We ran PBE on GaK3P2 in C2/c and found that its mean atomic volume is 37.8 Å^3/atom. We ran rVV10 on zinc-blende AlSb and found that its mean atomic volume is 30.7 Å^3/atom. Experimentally, AlSb (F-43m) has a volume of 28.86 Å³/atom (diffraction). When MgN8Si4Zn3 in P1 is calculated with PBE+D3(BJ), the mean atomic volume is 10.5 Å^3/atom. We ran r2SCAN on Au9HgSn2 in C2 and found that its mean atomic volume is 18.8 Å^3/atom. We ran r2SCAN on Pb4SnTe5 in R-3m and found that its mean atomic volume is 34.4 Å^3/atom. When Cd2SeTe2Zn in Imm2 is calculated with PET-OMat-S (machine-learned potential), the mean atomic volume is 31.8 Å^3/atom. When Co3FeTi4 in Im-3m is calculated with EAM (force field), the mean atomic volume is 14.1 Å^3/atom. When Fe6NiPt in P-6m2 is calculated with PET-OMat-S (machine-learned potential), the mean atomic volume is 11.7 Å^3/atom. We ran r2SCAN on YScInN3 in P3m1 and found that its mean atomic volume is 12.9 Å^3/atom. We ran PBE on bcc Mo and found that its mean atomic volume is 15.7 Å^3/atom. As measured, Mo (Im-3m) has a volume of 15.57 Å³/atom (diffraction). When ordered In0.75Al0.25N in Pm is calculated with GFN1-xTB (tight binding), the mean atomic volume is 16.1 Å^3/atom. When GeBiSbTe4 in Pm is calculated with rev-vdW-DF2, the mean atomic volume is 31.9 Å^3/atom. When Zr2HfGeO8 in I-4 is calculated with MACE-MPA-0 (machine-learned potential), the mean atomic volume is 11.3 Å^3/atom. When NiSi4Ti2W in Pm is calculated with PBEsol, the mean atomic volume is 13.9 Å^3/atom. When B2 BrCs is calculated with r2SCAN, the mean atomic volume is 40.4 Å^3/atom. When KNa3H4 in Pm-3m is calculated with PET-OMAD-S (machine-learned potential), the mean atomic volume is 16.2 Å^3/atom.